{"compound": "hexagonal Fe₆Li₃Ge₄", "space_group": "P6/mmm", "method": "DFT-r2SCAN", "max. atomic moment [μB]": 2.44, "J_s [T]": 0.00, "magnitude of the spin polarisation of the Fermi-level density of states [%]": 0.0, "energy by which FM order is favored over the best competing order [meV per magnetic atom]": -77.3}
{"compound": "Fe2VSb3O12", "space_group": "I41md", "method": "a learned potential, quasi-harmonic to first order, on a structure that the potential relaxed and DFT didn't", "linear thermal expansion coefficient α_c at 300 K calculated with a machine learning interatomic potential [ppm/K]": 3.9}
{"compound": "tetragonal Ru₂Ni₂EuB₄", "space_group": "P4₂mc", "method": "DFT-PBE", "theoretical band-gap energy [eV]": 0.00}
{"compound": "orthorhombic Cr₄Sr₅O₉", "space_group": "Immm", "method": "DFT-r2SCAN", "crystallographic density D_x [g/cm3]": 5.23}
{"compound": "rhombohedral RuNi₃Li₂O₈", "space_group": "R3̄", "method": "r2SCAN+U", "ΔH_f [eV per atom]": -1.34}
{"compound": "monoclinic CoSrCs₂O₄", "space_group": "P2₁/m", "method": "r2SCAN+U", "ΔH_f [eV per atom]": -1.80}
{"compound": "tetragonal MnZnBaN₂", "space_group": "P4/nmm", "method": "DFT-r2SCAN", "crystallographic density D_x [g/cm3]": 6.50, "formation energy ΔE_cp relative to the most competing phases [meV per atom]": 159, "atomization energy per atom [eV per atom]": 3.76}
{"compound": "orthorhombic Au₄Tl₂Se₃", "space_group": "Pmmn", "system": "gap: HSE06, wavelength: 589, thickness: 500", "method": "HSE06, changed by as much as spin-orbit coupling changes PBE's", "theoretical E_g (with SOC) [eV]": 1.34}
{"compound": "cubic OsRa₂NaO₆", "space_group": "Fm3̄m", "system": "pH: 7", "method": "a Pourbaix diagram (r2SCAN, with tabulated energies of ions and oxides)", "Gibbs free energy relative to the stable Pourbaix phases at 1.23 V and pH 7 [eV per atom]": 0.29, "mole fraction of constituent elements other than O and H leached or evolved as gas at 1.23 V, pH 7 [%]": 100, "volume of oxygen-bearing solid decomposition products relative to the original volume at 1.23 V and pH 7": 0.0}
{"compound": "Sc2NiC2", "space_group": "Cmcm", "method": "DFT-r2SCAN", "ΔH_f [eV per atom]": -0.48}
{"compound": "ScTi2Se4", "space_group": "Cmmm", "method": "DFT-r2SCAN", "net magnetic moment μ [μB per atom]": 0.00}
{"compound": "lanarkite-type Pb₂O₅Se", "method": "DFT-PBE", "crystallographic density D_x [g/cm3]": 6.76, "formation energy ΔE_cp relative to the most competing phases [meV per atom]": -14, "atomization energy per atom [eV per atom]": 4.02}
{"compound": "cubic PrB₆", "space_group": "Pm3̄m", "method": "DFT-PBE", "atomic volume [Å³/atom]": 10.2, "measured": "volume = 10.00 Å³/atom (diffraction)"}
{"compound": "double perovskite TiZnGd₂O₆", "method": "DFT-PBE", "atomic volume [Å³/atom]": 11.9}
{"compound": "trigonal CdLi₂Ge", "space_group": "P3̄m1", "method": "DFT-r2SCAN", "K_0 [GPa]": 41}
{"compound": "1T-TaSe2", "space_group": "P-3m1", "method": "r2SCAN+rVV10", "atomic volume [Å³/atom]": 22.1, "measured": "TaSe2 (P63/mmc): volume = 21.75 Å³/atom (diffraction)"}